Computed values

Compound  Space group  System  experimental value  Theory  Remark  Result
rock-salt AgI  -  -  AgI (P6mm): volume = 34.45 Å³/atom (diffraction)  SCAN  -  average volume per atom 28.4 A^3/atom
W4SeS7  Cm  -2.4% biaxial strain in the (100) plane  -  GFN1-xTB (tight binding)  doubtful  CBM effective mass 0.61 mₑ
cubic LaAlO3  #221  -  -  WC  doubtful: it includes the strain energy of another functional's geometry  ΔE (vs. R-3c phase) 4.41 meV atom⁻¹
Gd2CuS4  I4/mmm  -  -  SevenNet-0 (machine-learned potential)  -  average volume per atom 20.7 A^3/atom
AgGaSn  #107  (001) biaxial strain, ε = -1%  -  PBEsol  -  calculated band gap 0.00 eV
ordered Ge0.3Si0.7  #44  (001) biaxial strain, ε = +1.5%  -  PBE  -  hole effective mass (harmonic mean over directions) 0.159 mₑ; strain energy per atom 4.452 meV atom⁻¹; mean in-plane stress (negative in compression) 2.181 GPa
SrCeO3  P3m1  -1% biaxial strain in the (0001) plane  -  PBE  doubtful  hole effective mass (harmonic mean over directions) 3.637 mₑ
ordered PbHf0.5Ti0.5O3  #123  -  -  PBE  -  calculated band gap 2.27 eV
ordered Ga0.5Al0.5As0.5Sb0.5  #156  (0001) biaxial strain, ε = +1%  -  PBE+D3(BJ)  -  average volume per atom 26.1 A^3/atom
ordered W0.5Mo0.5PAs  #8  +2% uniaxial deformation along [001]  -  vdW-DF-cx  -  calculated band gap 0.00 eV
10H-ZnS  P63mc  -  volume = 19.76 Å³/atom (10-layer polytype, diffraction)  MACE-MPA-0 (machine-learned potential)  -  average volume per atom 20.2 A^3/atom
Cs2AgInCl6  #123  -  Cs2AgInCl6 (Fm-3m): volume = 28.68 Å³/atom (213 K, diffraction)  PBEsol  -  average volume per atom 28.5 A^3/atom
rhombohedral Al4C3  R-3m  +1% uniaxial strain along [0001]  -  PBEsol  -  average lateral strain -0.118 %
CrNbCSi  #160  (0001) biaxial strain, ε = -2.4%  -  PBEsol  -  calculated band gap 0.00 eV
IrMoO5  #38  (001) biaxial strain, ε = +1.5%  -  PBE  doubtful  strain energy per atom 9.331 meV atom⁻¹
wurtzite CdSe  -  (0001) biaxial strain, ε = +1.6%  unstrained CdSe (P63mc): band gap = 1.7 eV (bulk)  LDA  -  calculated smallest valence-to-conduction band gap at the same k-point 0.431 eV
LaAgOS  P3m1  +2.4% uniaxial strain along [1-100]  -  PBE  -  strain energy per atom 1.336 meV atom⁻¹; uniaxial normal stress (compression negative) 0.793 GPa
Ni6TlAlN2  #123  (001) biaxial strain, ε = +0.75%  -  PBEsol  -  out-of-plane strain normal to (001) -0.756 %
rutile-type SiO2  -  applied [001]–[110] shear of +2.25%  SiO2 (amorphous): electron mass = 0.5 m_e (film, tunnelling effective mass, thermally grown thin oxide, Fowler-Nordheim tunnelling)  LDA  -  CBM effective mass 0.46 mₑ
ordered Zr0.25Hf0.75O2  #8  -  -  SevenNet-l3i5 (machine-learned potential)  -  frequency of the lowest Γ-point optical mode (negative values denote imaginary frequencies) 63.17 cm⁻¹
LuTe  #225  at the lattice parameters of LuSe  -  PBE  without LO-TO splitting  highest optical phonon frequency at Γ 208 cm⁻¹
ThReB4  #65  (001) biaxial strain, ε = +1%  -  r²SCAN  -  DOS near EF (about ±0.4 eV) 0.241 states/eV per atom; strain energy per atom 3.635 meV atom⁻¹; mean in-plane stress (negative in compression) 5.092 GPa
CoMoS2Se2  -  freestanding sheet, -3% in-plane uniaxial strain perpendicular to the shortest lattice vector  -  PBEsol  -  work function 4.94 eV
BaPbHf2O6  #123  (001) biaxial strain, ε = -1%  -  SevenNet-l3i5 (machine-learned potential)  -  strain energy per atom 3.290 meV atom⁻¹; mean in-plane stress (negative in compression) -3.692 GPa
WSSe  -  sheet, +1.5% biaxial strain in its plane  -  HSE06  doubtful  EA 4.07 eV
Ge7C  #12  (001) biaxial strain, ε = +0.75%  -  PBEsol  -  unit-cell edge length a 12.64 Å; b 7.699 Å; c 9.068 Å; ρ_calc 5.386 g/cm³; average nearest-neighbour interatomic distance 2.186 Å; minimum first-shell distance around C 2.042 Å
MnNi2Cu  #65  +1% uniaxial deformation along [100]  -  LDA  -  average volume per atom 10.6 A^3/atom
Al3P2As  Imm2  -  -  GFN1-xTB (tight binding)  -  Hill-averaged shear modulus GH 35.38 GPa; isotropic Young's modulus in the Voigt–Reuss–Hill (VRH) scheme 90.72 GPa; Poisson's ratio (Hill) 0.282; theoretical Vickers hardness (Hv, empirical model) 5.342 GPa; longitudinal sound velocity vl (polycrystalline) 6.437 km s⁻¹; speed of sound (shear waves, polycrystal) 3.546 km s⁻¹
ordered Sc0.5In0.5N  #12  -  -  RPBE  doubtful: it includes the strain energy of another functional's geometry  formation energy from the elements -0.57 eV/atom
VTiCN  #123  -  -  PET-OMAD-S (machine-learned potential)  -  bulk modulus K 272 GPa
BaSnZr2O6  #38  -  -  HSE06@PBE  -  calculated smallest valence-to-conduction band gap at the same k-point 4.543 eV
FeCoPtNi  Pmmm  -  -  PBEsol  -  average volume per atom 11.9 A^3/atom